LDA predicts that La2GaAlO6 (space group C2/m) (+0.5% biaxial strain in the (001) plane) has a mean atomic volume of 11.0 Å³ per atom. HSE06@PBE predicts that an ultrathin sheet of In$_2$Ga$_2$Se$_3$Te (biaxial strain ε$_∥$ = +1.5%) (remark: doubtful) has an E$_{vac}$ − E$_{VBM}$ of 5.81 eV. LAK predicts that MoFeIn (space group I4mm) (in the MoFeAl lattice) has a net magnetization of 0.58 μB/atom. SevenNet-l3i5 (machine-learned potential) predicts that Hf$_2$GeSiO$_8$ (space group Cmm2) has a mean atomic volume of 10.7 Å³ per atom. r2SCAN gives an ultrathin sheet of VOBr (biaxial strain ε$_∥$ = -0.75%) a calculated band-gap energy of 0.22 eV. B3LYP gives SnGeO$_4$ (space group P2/c) (-3.6% (100) biaxial strain) a calculated minimum direct band gap of 4.216 eV. MACE-MPA-0 (machine-learned potential) gives a sheet of FeSe (+2% uniaxial strain along a shortest lattice vector, other dimensions held) a lowest zone-center optical phonon frequency (negative if imaginary) of 103.6 cm-1. LDA predicts that CuAu-ordered GaAlAs2 (space group P-4m2) (+2% uniaxial strain along [001], other dimensions held) has an average nearest-neighbor distance ⟨d$_{NN}$⟩ of 2.453 Å, a min. Al–1NN distance of 2.456 Å and a longest Al–neighbour distance in the first coordination sphere of 2.456 Å. PBEsol gives Ta$_2$NbSi$_6$ (space group C222) a N(E) within ~0.2 eV of E$_F$ of 0.373 states/eV per atom. PBEsol gives Zn$_2$SnSiO$_6$ (space group P2$_1$/c) a m$_e$* of 0.24 mₑ. LDA predicts that Sn$_2$NF$_4$Br (space group Pmmm) has a N(E) within ~0.2 eV of E$_F$ of 0.653 states/eV per atom. PW91 predicts that Ni4GeSi3 (space group R3) (remark: doubtful: it includes the strain energy of another functional's geometry) has a formation energy per atom of -0.28 eV atom⁻¹. PBE gives CaCdSn$_2$ (space group P4/mmm) (-1.2% (001) biaxial strain) an ε$_{zz}$ (z normal to the (001) plane) of 1.181 %. BLYP predicts that Pd$_3$Pt$_3$Si$_2$ (space group Pmmm) has a N(E) within ~0.2 eV of E$_F$ of 0.305 states/eV per atom. r2SCAN predicts that RuCu$_3$ (space group P-6m2) has a N(E) within ~0.2 eV of E$_F$ of 0.697 states/eV per atom and a mean Fermi speed of 4.757 10⁵ m/s. RPBE gives RhCo4Ag (space group P-6) (+4.5% biaxial strain in the (10-10) plane, other dimensions held) a calculated band-gap energy of 0.00 eV. r2SCAN predicts that Ni (space group Fm-3m) has an elastic modulus C$_{12}$ of 174.6 GPa, an elastic modulus C$_{44}$ of 145.0 GPa, a largest atomic spin magnetic moment of 0.738 μ_B, a VRH Poisson's ratio of 0.291, a longitudinal sound velocity v$_l$ (polycrystalline) of 6.256 km s⁻¹ and an isotropic aggregate V$_S$ of 3.398 km s⁻¹. Measurements on it find a C12 of 153 GPa (298 K), a C44 of 124 GPa (single crystal, resonant frequency in saturating field), an ordered moment of 0.62 μB (for Ni, neutron scattering), a Poisson's ratio of 0.31 (fcc, 298 K), a longitudinal speed of sound of 5810 m/s (fcc, 293 K) and a transverse speed of sound of 3000 m/s (298 K). LDA predicts that VHI (space group P6$_3$/mmc) (2 GPa) has a N(E) within ~0.2 eV of E$_F$ of 1.173 states/eV per atom, a spin polarization ratio near the Fermi energy of 100 % and a largest atomic spin magnetic moment of 2.524 μ_B. PET-OMat-S (machine-learned potential) gives AgAu$_2$N (space group P4/mmm) (+1% (001) biaxial strain) an E(ε) − E(0) of 2.732 meV per atom and a mean in-plane stress (negative in compression) of 2.123 GPa. PBE gives NiCrO4 (space group Cmcm) a mean atomic volume of 11.7 Å³ per atom. Measurements on it find a volume of 11.57 Å³/atom (diffraction). SevenNet-0 (machine-learned potential) predicts that Pb$_2$HfZrO$_6$ (space group Fm-3m) has a mean atomic volume of 14.6 Å³ per atom. PET-OMat-S (machine-learned potential) gives SnPS$_3$ (space group P2$_1$/c) (-0.75% (001) biaxial strain) an E(ε) − E(0) of 0.271 meV per atom and a mean in-plane stress (negative in compression) of -0.243 GPa. CHGNet 0.3.0 (machine-learned potential) gives SiSn (space group P6$_3$mc) (+1% (0001) biaxial strain) a lowest zone-center optical phonon frequency (negative if imaginary) of 69.14 cm-1. PBEsol predicts that Ga$_5$N$_2$As$_3$ (space group C2) (-2% (100) biaxial strain) has a unit-cell parameter a of 11.34 Å, a lattice parameter b of 5.076 Å, a c-axis length of 7.962 Å, a density of 5.919 g/cm3, an average nearest-neighbor distance ⟨d$_{NN}$⟩ of 2.102 Å and a min. N–1NN distance of 1.960 Å. r2SCAN predicts that an ultrathin sheet of CdSeMoO$_6$ (biaxial strain ε$_∥$ = +3%) has a hole conductivity effective mass (directional harmonic mean) of 2.280 mₑ, an E(ε) − E(0) of 9.472 meV per atom and an average in-plane stress σ$_{2D}$ (+ tensile, − compressive) of 3.554 N/m. PBE predicts that Fe6Co5Ni (space group Pmmm) (+1.6% uniaxial strain along [010]) has a longest Co–neighbour distance in the first coordination sphere of 2.473 Å and a mean ε$_{trans}$ of -0.670 %. HSE06@PBE gives pyrite PtP$_2$ a calculated minimum direct band gap of 2.123 eV. rSCAN predicts that Fe$_3$SeO$_6$ (space group R3) (in the Fe$_3$SO$_6$ lattice) has a calculated band-gap energy of 0.00 eV. HSE06 gives PbTiO$_3$ (space group Amm2) a calculated band-gap energy of 3.32 eV. SevenNet-0 (machine-learned potential) gives YScB2N4 (space group Cm) a mean atomic volume of 12.3 Å³ per atom. GLLB-SC gives an ultrathin sheet of ZrPtS$_2$Se$_2$ (biaxial strain ε$_∥$ = +1.5%) a hole conductivity effective mass (directional harmonic mean) of 0.648 mₑ. PET-OMat-S (machine-learned potential) gives Pt2PdNiGe4 (space group Pm) (remark: without LO-TO splitting) a highest Γ-point phonon frequency of 250 cm-1.